Calculated properties

r2SCAN+SOC predicts that the (110) surface of Ag2La [Imma, no. 74] (slab thickness = 10.0 Å) has a work function of 3.3 eV. PBEsol predicts that the (110) surface of L10 NiFe [P4/mmm] (7.0 Å film) has a work function of 4.8 eV. PBE gives a (0001) film of tantalum disilicide (around 9 angstroms thick, outermost tantalum swapped out for molybdenum) a work function of 4.4 eV. PBEsol predicts that Y_Zr in a sheet of ZrSeTe (8.33% Y doping) has a work function of 5.1 eV. PBEsol predicts that the (101) surface of NiHf4P [P4/mcc, no. 124] (slab thickness = 4.0 Å) has a work function of 3.8 eV. PBE gives the (100) surface of FeCo2Ni2 [C2/m] (3.5 Å film) a work function of 4.2 eV. LDA predicts that a sheet of FeCl2 [R-3m] (4 layers) has a work function of 5.6 eV. PBE predicts that the (10-10) surface of Ti2ZrN3 [P-3m1, no. 164] (slab thickness = 8.0 Å) has a work function of 4.0 eV. LDA gives a sheet of alpha-titanium nitride iodide (2L) (remark: doubtful: the k-mesh, or the interpolation on it, may be too coarse) a work function of 5.6 eV. r2SCAN gives a (110) film of Mn2PdNi (about 8 Å thick (on the ordered crystal's own axes)) a work function of 4.5 eV. r2SCAN predicts that neutral Sn_S (next to 2 Hf and 1 Sn) in a sheet of SnHf2S6 (supercell of 27 atoms) (remark: doubtful) has a work function of 5.5 eV. PBE predicts that the (11-20) surface of AuPd [R-3m, no. 166] (slab thickness = 7.2 Å) has a work function of 4.9 eV. PBEsol predicts that the (001) surface of Ni3Pd2 [Immm, no. 71] (slab thickness = 13.3 Å) has a work function of 4.8 eV. PBE gives the (001) surface of pyrite-type NiS2 [Pa-3] (11.0 Å film) a work function of 4.8 eV. PBEsol predicts that the (111) surface of L12 Ni3Fe [Pm-3m, no. 221] (slab thickness = 4.0 Å) has a work function of 5.1 eV. PBE+D3(BJ) gives a sheet of Sb2STe2 [R3m, no. 160] (3L) (remark: doubtful) a work function of 5.7 eV. Measurements on Sb2STe2 (R-3m) find a work function of 5 eV (single crystal, (0001) face, two-photon photoemission). LDA predicts that a neutral S-on-Ga antisite (next to 1 Ga and 3 Se) in a sheet of Ga2SeS (36-atom cell) (remark: doubtful) has a work function of 5.8 eV. r2SCAN gives the (11-20) surface of dicalcium nitride [R-3m, no. 166] (slab thickness = 8.9 Å) a work function of 2.3 eV. Experiment gives Ca2N (R-3m) a work function of 2.6 eV (plane perpendicular to the anionic electron layer). r2SCAN+D3(BJ) predicts that a sheet of VSe2 [P-3m1] (5 layers) has a work function of 5.2 eV. Measurements on VSe2 (P-3m1) find a work function of 5 eV (film, 1 layer, 300 K, synchrotron photoemission). LDA gives a sheet of MoBiN3 [P4mm, no. 99] (2L) (remark: doubtful) a work function of 8.7 eV. PBE predicts that the (100) surface of CoPtGeSi [P21] (14.4 Å film) has a work function of 4.7 eV. PBE gives the (110) surface of Nb2TiCN2 [I4mm, no. 107] (slab thickness = 4.4 Å) a work function of 3.1 eV. PBEsol predicts that the (001) surface of C54 TiSi2 [Fddd] (10.6 Å film) has a work function of 3.8 eV. In the lab, TiSi2 (Fddd) shows a work function of 3.95 eV. PBEsol gives the (010) surface of MnFeB2 [Pmc21] (4.0 Å film) a work function of 5.0 eV.